First-principles data

## MgZn5O6 in P3m1
HSE06@PBE results
theoretical band gap: 2.70 eV

## Na2AgCuI4 in P-42m, no. 111
B3LYP results
theoretical band gap: 3.48 eV

## ordered NbWTe1.5Se2.5, nanosheet
HSE03 results
remark: doubtful: the step to a band edge, which was taken from another method's bands, may not hold here
theoretical band gap: 0.18 eV

## Zr2Sn3Se10 in C2/m, no. 12
r2SCAN+rVV10 results
remark: doubtful: the gap is so narrow that the bands may be crossed or inverted
theoretical band gap: 0.08 eV

## SnSiO4 in C2221, (110) surface, 10.2 Å film
PBE0@PBE results
theoretical band gap: 5.00 eV

## (001)-oriented zinc tungstate surface in P2/c, no. 13, 10.0 Å thick film
HSE06@PBE results
theoretical band gap: 5.20 eV

## (110)-oriented half-Heusler LiInSn surface in F-43m, no. 216, 7.1 Å thick film
PBEsol results
theoretical band gap: 0.00 eV

## Sr2ScVO6 in I4/m, no. 87
PW91 results
theoretical band gap: 1.36 eV

## magnesium oxide, (10-10) slab, with a thickness of about 14 Å
HSE06@PBE results
theoretical band gap: 4.51 eV

## (11-20)-oriented wurtzite aluminum antimonide surface, 13.1 Å thick film
HSE06@PBE results
theoretical band gap: 1.58 eV
experiment: bulk AlSb (phase not stated): band gap = 1.6 eV (indirect, approximate absorption edge, optical absorption)

## SnSSe in P3m1, no. 156, nanosheet, 4 layers thick
HSE06@PBE results
theoretical band gap: 1.27 eV
experiment: SnSSe (alloy, P-3m1): band gap = 1.59 eV (nanostructure, diffuse reflectance)

## BiSbTe3 in P2/m, no. 10, nanosheet, layer count 1
PBE+D4 results
theoretical band gap: 0.81 eV

## (100)-oriented Al3As2Sb surface in I-4m2, no. 119, 8.3 Å thick film
HSE06 results
theoretical band gap: 1.49 eV

## ordered HfGe0.5Si0.5O4 in Imm2, no. 44
HSE06 results
theoretical band gap: 4.21 eV

## MgIn in P4/mmm, (110) surface, 18.3 Å film
PBE results
theoretical band gap: 0.00 eV

## (010)-oriented M'-type yttrium tantalate surface, 11.1 Å thick film
PBE results
theoretical band gap: 4.10 eV
experiment: bulk YTaO4 (P2/c): band gap = 5.1 eV (powder, absorption edge and luminescence excitation)

## Zr3NbMo2N6 in Cm, no. 8
LAK results
theoretical band gap: 0.00 eV

## Zr2NiPtGe2 in P-4m2, no. 115
PBE0 results
theoretical band gap: 1.45 eV

## LiCuClBr in P3m1, no. 156
r2SCAN results
theoretical band gap: 1.70 eV

## YAg2Au2In in Imm2, no. 44
PBE results
theoretical band gap: 0.00 eV

## (001)-oriented trirutile magnesium tantalate surface, 9.2 Å thick film
PBE0@PBE results
theoretical band gap: 5.32 eV
experiment: MgTa2O6 (P42/mnm): optical gap = 4.28 eV (at an unstated temperature, from the absorption edge in transmission, on a single crystal)

## (001)-oriented Rh3Te4 surface in C2/m, no. 12, 11.9 Å thick film
PBE results
theoretical band gap: 0.00 eV
experiment: bulk Rh3Te4 (Cr3S4 type, C2/m): band gap = 0 eV (metallic, no gap)

## alpha-calcium fluoride
HSE06@PBE results
theoretical band gap: 9.47 eV
experiment: band gap = 12.11 eV (fluorite, 298 K)

## ordered W0.5Mo0.5O3 in Pm, no. 6
rVV10 results
theoretical band gap: 1.46 eV

## SnGeSe2 in Pmc21, sheet, 2 layers
rev-vdW-DF2 results
theoretical band gap: 0.76 eV

## (100)-oriented ordered Zr0.5Ti0.5O2 surface in I-4m2, no. 119, 7.8 Å thick film
HSE06 results
theoretical band gap: 4.57 eV
experiment: bulk Zr0.5Ti0.5O2 (alloy, Pbcn): band gap = 3.65 eV (diffuse reflectance at room temperature)

## ordered GaTe0.5Se0.5 in Cm, no. 8, nanosheet, layer count 1
r2SCAN+D3(BJ) results
theoretical band gap: 1.61 eV
experiment: GaTe0.5Se0.5 (alloy, monoclinic, C2/m): band gap = 1.8 eV (nanostructure, photoluminescence)

## (100)-oriented orthorhombic ruthenium ditelluride surface, 13.4 Å thick film
PBEsol results
theoretical band gap: 0.00 eV
experiment: bulk RuTe2 (Pa-3): band gap = 0.39 eV (single crystal, optical absorption)

## SeO3 in Pnma
HSE06@PBE results
theoretical band gap: 1.76 eV

## ordered AlP0.5Sb0.125As0.375 in R3m, no. 160
SCAN results
theoretical band gap: 1.11 eV

## Ba2TiO4 in I4/mmm
HSE06 results
theoretical band gap: 3.16 eV

## chromium sulfide bromide in Pmmn, no. 59, nanosheet, layer count 1
rSCAN results
theoretical band gap: 1.04 eV
experiment: CrSBr (Pmmn): optical gap = 1.33 eV (film, 1 layer, 4 K, micro-photoluminescence)